Calculated properties

1. HfTiC2 in P4/mmm: r²SCAN mean atomic volume 11.4 Å3/atom
2. In8N7As in Cm: PET-MAD-S 1.6 (machine-learned potential) mean atomic volume 16.8 Å3/atom
3. MgZn4O5 in C2/m: GGA-PBEsol mean atomic volume 9.6 Å3/atom
4. WSiC2 in P6_3mc: GGA-PBE mean atomic volume 11.8 Å3/atom
5. C in Fd-3m, +3.6% (001) biaxial strain: vdW-DF-cx mean atomic volume 6.0 Å3/atom [experiment: unstrained C (Fd-3m): volume 5.67 Å³/atom (293 K, diffraction)]
6. InSc2BN4 in Cm, +0.75% biaxial strain in the (010) plane: RPBE (remark: doubtful: this method may have relaxed the cell to another structure than the given one) mean atomic volume 15.3 Å3/atom
7. KNaVNbO6 in Pmmm: SevenNet-l3i5 (machine-learned potential) mean atomic volume 12.1 Å3/atom
8. TiAl3C3 in P6_3/mmc: GGA-PBEsol mean atomic volume 10.9 Å3/atom